Computed values

We ran r²SCAN on Ti2TaGe2 in P4/mbm and found that its bulk modulus is 163 GPa.
When stannite Cu2CdSnS4 in I-42m is calculated with HSE, the calculated band gap is 1.09 eV. Measurements on it find a band gap of 1.38 eV (tetragonal).
When spinel ZnSc2O4 is calculated with HSE, the calculated least direct gap is 4.89 eV, the density is 4.37 g/cm³ and the energy above competing phases is 35 meV/atom.
When MnBO3 in C2/c is calculated with r²SCAN with the gap of HSE06, with independent particles, the film's extinction coefficient k at 193 nm is 0.85 and the film's refractive index n at 193 nm is 2.20.
When InAl2N3 in Cmc2_1 is calculated with r²SCANh, the calculated least direct gap is 3.49 eV, the calculated band gap with spin-orbit coupling is 3.49 eV, the density is 4.95 g/cm³ and the energy above competing phases is 8 meV/atom.
We ran r²SCAN+rVV10 with the gap of HSE06, with independent particles on Ba2CdS3 in Pnma and found that its highest principal long-wave refractive index is 2.26 and its energy of the single oscillator that stands for its dispersion is 6.6 eV.
When Ca2Al3Ge in Cm (spin-orbit: if heavy) is calculated with r²SCAN, the resistivity at 300 K of a square wire 8 nm wide in r2SCAN, with any correction for spin-orbit coupling is 56.0 μΩ cm.
We ran r²SCAN+rVV10 on Hg6Sb5Br7 in Pa-3 and found that its net magnetic moment is 0.00 μB/atom.
When CaPtF6 in R-3 is calculated with r²SCAN, the volume is 14.6 Å³/atom. Experiment gives it a volume of 14.64 Å³/atom (diffraction).
When AlV3O6 in C2 is calculated with r²SCAN+U, the bulk modulus is 155 GPa.
When Sb8Se3S9 in P-1 is calculated with r²SCAN+rVV10, the calculated least direct gap is 1.43 eV.
When La2Pt4Al3 in Cmce is calculated with r²SCAN, the formation energy is -1.16 eV/atom.
We ran r²SCAN+rVV10 on LiSnP in P6_3mc and found that its volume is 22.1 Å³/atom.
We ran HSE on HoBiS3 in R3c (remark: 4f levels left out) and found that its calculated band gap is 2.49 eV.
When a V2O3(OH)2(001) slab in C2/m is calculated with r²SCAN+rVV10, the work function is 4.54 eV.
We ran HSE on ZrSnF6 in Cmme and found that its calculated band gap is 5.34 eV.
When LuCuO2 in P6_3/mmc is calculated with r²SCAN, the volume is 14.5 Å³/atom.
When a Sr2SiS4(10-1) slab in P2_1/m is calculated with r²SCAN, the surface energy is 0.32 J/m2.
When hexagonal GaS is calculated with HSE06+D3, the calculated least direct gap is 2.76 eV, the density is 4.05 g/cm³ and the energy above competing phases is -86 meV/atom. In experiments on it, the smallest direct gap is 2.79 eV (powder, diffuse reflectance) and the density is 3.8 g/cm³ (hexagonal, 298 K).
We ran r²SCAN on MgHg2Te3 in Imm2 and found that its density is 6.43 g/cm³, its energy above competing phases is 12 meV/atom and its cohesive energy is 2.05 eV/atom.
We ran r²SCAN on Sr3CrSe5 in P63/mcm and found that its density is 5.21 g/cm³, its energy above competing phases is 97 meV/atom, its cohesive energy is 4.11 eV/atom and its states at Fermi level is 0.06 per eV per atom.
When BiSc3S6 in P2_1/m is calculated with r²SCAN+rVV10, the density is 4.29 g/cm³, the energy above competing phases is 35 meV/atom and the cohesive energy is 5.10 eV/atom.
We ran r²SCAN+rVV10 on ZnInAsSe in Pmn2_1 and found that its bulk modulus is 62 GPa.
When Sc3SbSe2 in P-3m1 is calculated with r²SCAN, the bulk modulus is 80 GPa.
We ran linear response in r²SCAN on Ba12Pt5Ag in C2/m and found that its electron-phonon coupling λ in r2SCAN is 0.17.
When Cd5Se4S in I-4 (temperature: 300, mass of: Cd, mass: 24.3) is calculated with Boltzmann equation in r²SCAN+rVV10, with Cd's mass set to 24.3, the share of the lattice thermal conductivity that is tunnelling between modes at 300 K by the Boltzmann equation in r2SCAN, with one element's mass changed is 2.19 %, the share of the heat-carrying phonons' scattering that is by four-phonon collisions at 300 K by the Boltzmann equation in r2SCAN, with one element's mass changed is 24.6 %, the free path beyond which half of the heat is carried at 300 K by the Boltzmann equation in r2SCAN, with one element's mass changed is 135.6 nm, the lattice thermal conductivity along a at 300 K by the Boltzmann equation in r2SCAN, with one element's mass changed is 6.80 W/(m K), the lattice thermal conductivity along b at 300 K by the Boltzmann equation in r2SCAN, with one element's mass changed is 6.80 W/(m K) and the lattice thermal conductivity along c at 300 K by the Boltzmann equation in r2SCAN, with one element's mass changed is 5.67 W/(m K).
When SrGe(BO3)2 in R-3 is calculated with r²SCAN with independent particles and HSE06's gap, at 589 nm, the birefringence at 589 nm, if that lies below the direct gap is 0.066 and the refractive index at 589 nm, if that lies below the direct gap is 1.72.
When perovskite ZnGeO3 in Pnma is calculated with HSE, the volume is 9.2 Å³/atom.
When wurtzite-derived Zn2PN3 is calculated with optB86b-vdW, the density is 5.34 g/cm³ and the energy above competing phases is -189 meV/atom.
We ran r²SCAN on RuTeSe in P213 and found that its shear modulus is 90 GPa and its Young's modulus is 221 GPa.
We ran r²SCAN on Ba2Zr7O16 in R-3 and found that its static dielectric constant is 22.2.
We ran r²SCAN, with independent particles on Fe6CoGe in R-3m and found that its film's extinction coefficient k at 193 nm is 1.65 and its film's refractive index n at 193 nm is 1.61.